* HfZrO4 in C2/m, C2/m order with 75% unlike pairs: HSE06@PBE computed electronic band gap 6.03 eV
* Pb4Sn3Se7 in R-3m, +2% biaxial strain in the (0001) plane, other dimensions held: LDA computed electronic band gap 0.00 eV
* β-silicon nitride in P6_3/m, No. 176, +1% [11-20] uniaxial strain: PBE0@PBE computed electronic band gap 6.46 eV [measured: unstrained Si3N4 (amorphous): band gap 5.0 eV (approximate value)]
* GeSi2N4 in Pm, No. 6: PBE computed electronic band gap 3.73 eV
* In2AlAs3 in Cc, No. 9: HSE06@PBE computed electronic band gap 0.78 eV
* scandium(III) telluride, two-dimensional crystal, uniaxial Δa/a_0 = +2%, with a the shortest lattice vector: LDA computed electronic band gap 0.36 eV
* thiospinel zinc thiochromite: optB88-vdW (remark: doubtful: the gap is so narrow that the bands may be crossed or inverted) computed electronic band gap 0.08 eV
* Cd2SeTe in R-3m, +2.4% uniaxial strain along [0001]: LAK computed electronic band gap 0.00 eV
* GeSi2O6 in C2, No. 5, +2.4% (001) biaxial strain, out-of-plane dimension fixed: PBEsol computed electronic band gap 4.64 eV
* β-Li2SO4 in P21/c, -0.75% uniaxial strain along [010]: r²SCAN computed electronic band gap 6.94 eV
* aluminum tantalate in C2/m, No. 12, +4.5% [010] uniaxial strain: HSE06@PBE computed electronic band gap 5.82 eV
* cubic double perovskite Sr2ZnMoO6, ε_biax = +0.75% in the (110) plane: PBE0@PBE computed electronic band gap 4.73 eV [measured: unstrained Sr2ZnMoO6 (I4/m): band gap 2.7 eV (powder, diffuse reflectance)]
* Si5Ge3Sn2 in R3m, -0.75% biaxial strain in the (0001) plane: WC computed electronic band gap 0.00 eV
* GeBi2Sb2Se7 in P3m1, No. 156: LDA (remark: doubtful: the gap is so narrow that the bands may be crossed or inverted) computed electronic band gap 0.07 eV
* CdZnSnGeO6 in R3, No. 146, [0001]–[1-100] shear strain: +5.4%: HSE06@PBE (remark: doubtful: differences from other cells or methods may come from unequal k-meshes, smearings or other settings) computed electronic band gap 3.18 eV
* HfSnS2Se2 in P3m1, No. 156: PBEsol computed electronic band gap 0.40 eV
* Ti3Ni5 in Im-3m: r²SCAN computed electronic band gap 0.00 eV
* InGa3Se3S in P3m1, +4.5% shear strain between [11-20] and [0001]: PBE+D4 computed electronic band gap 0.55 eV
* ordered Ge0.25Si0.75 in P3m1, No. 156, P = 1.5 GPa: HSE03 computed electronic band gap 0.56 eV
* trigonal Se in P3221: revPBE+D3(BJ) computed electronic band gap 0.34 eV [measured: band gap 1.8 eV (298 K)]
* B4 magnesium oxide, +2.25% (0001) biaxial strain, out-of-plane dimension fixed: PBE computed electronic band gap 3.11 eV [measured: unstrained MgO (phase not stated): band gap 7.8 eV (bulk value, approximate)]
* open-framework silicon (Si24), P = 6 GPa: GLLB-SC computed electronic band gap 0.81 eV [measured: Si (open-framework Si24, Cmcm) at ambient pressure: band gap 1.3 eV (quasidirect)]
* CuMg4As3 in P-6m2, No. 187, P = 4 GPa: PBEsol computed electronic band gap 0.00 eV
* BiSbTe3 in R3m, No. 160, P = 4.5 GPa: HSEsol computed electronic band gap 0.16 eV